{"compound": "vacancy-ordered double perovskite rubidium hexabromostannate (111)", "system": "12.3 Å thick film", "method": "DFT-r2SCAN", "E_vac − E_VBM [eV]": 6.64}
{"compound": "MoSTe", "space_group": "R3m, no. 160", "system": "sheet, 1-layer-thick film", "method": "DFT-r2SCAN", "remark": "doubtful", "E_vac − E_VBM [eV]": 4.58}
{"compound": "Cu3InO2 (0001)", "space_group": "R-3m, no. 166", "system": "13.1 Å thick film", "method": "DFT-PBEsol", "E_vac − E_VBM [eV]": 4.27}
{"compound": "Na2ThF6", "space_group": "P-62m", "system": "(10-10) surface, 20.7 Å film", "method": "DFT-HSE06", "E_vac − E_VBM [eV]": 9.39}
{"compound": "Ge3Si2Sn (010)", "space_group": "Cm, no. 8", "system": "H-terminated 8.1 Å slab", "method": "DFT-PBEsol", "E_vac − E_VBM [eV]": 4.53}
{"compound": "ordered Hf0.5Ti0.5O2 (010)", "space_group": "P21/m, no. 11", "system": "7.7 Å thick film", "method": "DFT-HSE06", "E_vac − E_VBM [eV]": 8.51}
{"compound": "ordered In0.5Ga0.5P0.5As0.5 (010)", "space_group": "Pm, no. 6", "system": "10.2 Å thick film", "method": "DFT-PBEsol", "E_vac − E_VBM [eV]": 5.07}
{"compound": "potassium chromium disulfide (11-20)", "space_group": "R-3m, no. 166", "system": "7.2 Å thick film", "method": "DFT-PBE", "E_vac − E_VBM [eV]": 3.11}
{"compound": "BiInSe3", "system": "Ga atom occupying an In lattice site in a sheet, in-plane biaxial strain ε = -0.8%, substitution fraction 1/7", "method": "DFT-PBE", "remark": "doubtful", "E_vac − E_VBM [eV]": 5.95}
{"compound": "AlInO4Zn (11-20)", "space_group": "R3m, no. 160", "system": "8.2 Å thick film", "method": "WC", "E_vac − E_VBM [eV]": 6.03}
{"compound": "low cristobalite (silica)", "system": "(001) slab, 8.8 Å thick film", "method": "DFT-r2SCAN", "E_vac − E_VBM [eV]": 8.40, "measured": "SiO2 (amorphous): ionisation energy = 9.4 eV"}
{"compound": "CaCdF4 (100)", "space_group": "C2/m, no. 12", "system": "6.2 Å thick film", "method": "HSE06@PBE", "E_vac − E_VBM [eV]": 9.69}
{"compound": "m-zirconia (001)", "system": "5.3 Å thick film", "method": "HSE06@PBE", "E_vac − E_VBM [eV]": 8.28}
{"compound": "K2ClI", "space_group": "R-3m", "system": "(11-20) surface, 11.4 Å film", "method": "SCAN", "E_vac − E_VBM [eV]": 5.57}
{"compound": "InAlO3", "space_group": "R3c", "system": "(11-20) surface, 10.3 Å film", "method": "DFT-PBEsol", "E_vac − E_VBM [eV]": 6.65}
{"compound": "GeS2Se4Sn2", "system": "neutral Ge antisite on the Sn site (next to 3 S and 3 Se) in a sheet, 27 atoms per supercell", "method": "DFT-PBEsol", "remark": "doubtful", "E_vac − E_VBM [eV]": 5.76}
{"compound": "aluminum antimonide (110)", "system": "13.1 Å thick film", "method": "RPBE", "E_vac − E_VBM [eV]": 4.75, "measured": "ionisation energy = 5.22 eV (single crystal, (110) face, 2e+17 carriers per cm³, 300 K, p-type, photoemission threshold)"}
{"compound": "Al2AsP", "space_group": "Pmc21", "system": "(010) surface, 20.4 Å film", "method": "PBE+D3(BJ)", "E_vac − E_VBM [eV]": 5.27}
{"compound": "ZrTiO4", "system": "(001) film, about 8 Å thick ({001} on the underlying tetragonal axes), with Se for the outermost O", "method": "DFT-PBE", "E_vac − E_VBM [eV]": 6.16}
{"compound": "BiSbSe2Te", "space_group": "R3m", "system": "sheet, 3 layers", "method": "optB88-vdW", "E_vac − E_VBM [eV]": 5.46}
{"compound": "Si2Sn (110)", "space_group": "Imma, no. 74", "system": "H-terminated 5.8 Å slab", "method": "rev-vdW-DF2", "E_vac − E_VBM [eV]": 5.21}
{"compound": "ordered Ga0.5Al0.5N (010)", "space_group": "Cm, no. 8", "system": "6.3 Å thick film", "method": "DFT-r2SCAN", "E_vac − E_VBM [eV]": 6.11}
{"compound": "AlBN2", "space_group": "Cm", "system": "(010) surface, 5.4 Å film", "method": "optB88-vdW", "E_vac − E_VBM [eV]": 5.37}
{"compound": "ordered Cd0.5Mg0.5Cl2", "space_group": "C2/m, no. 12", "system": "sheet, 5 monolayers", "method": "PBE+D3(BJ)", "E_vac − E_VBM [eV]": 7.86}
{"compound": "lutetium fluoride (10-10)", "space_group": "P-3m1, no. 164", "system": "16.5 Å thick film", "method": "PBE+D3(BJ)", "E_vac − E_VBM [eV]": 8.84}
{"compound": "monoclinic copper germanium sulfide (010)", "space_group": "Cc, no. 9", "system": "16.7 Å thick film", "method": "PW91", "E_vac − E_VBM [eV]": 5.11}
{"compound": "tin diselenide (110)", "space_group": "I-42d, no. 122", "system": "8.2 Å thick film", "method": "r2SCAN+rVV10", "E_vac − E_VBM [eV]": 6.20}
{"compound": "ZrGeO4", "space_group": "I41/a", "system": "(001) surface, 10.5 Å film", "method": "DFT-PBEsol", "E_vac − E_VBM [eV]": 7.53}
{"compound": "CsGaS2-mC16", "space_group": "C2/c", "system": "(001) surface, 5.5 Å film", "method": "PBE+D3(BJ)", "E_vac − E_VBM [eV]": 4.95}
{"compound": "ordered In0.5Ga0.5Se", "space_group": "Cm, no. 8", "system": "sheet, 1-layer-thick film", "method": "PBEsol+D3", "remark": "doubtful", "E_vac − E_VBM [eV]": 5.24}
{"compound": "cassiterite (tin dioxide)", "system": "(100) slab, 9.7 Å thick film", "method": "DFT-PBE", "E_vac − E_VBM [eV]": 7.99, "measured": "SnO2 (rutile, P42/mnm): ionisation energy = 8.5 eV"}
{"compound": "Hf2N2S (11-20)", "space_group": "P63/mmc, no. 194", "system": "5.3 Å thick film", "method": "DFT-PBEsol", "E_vac − E_VBM [eV]": 6.30}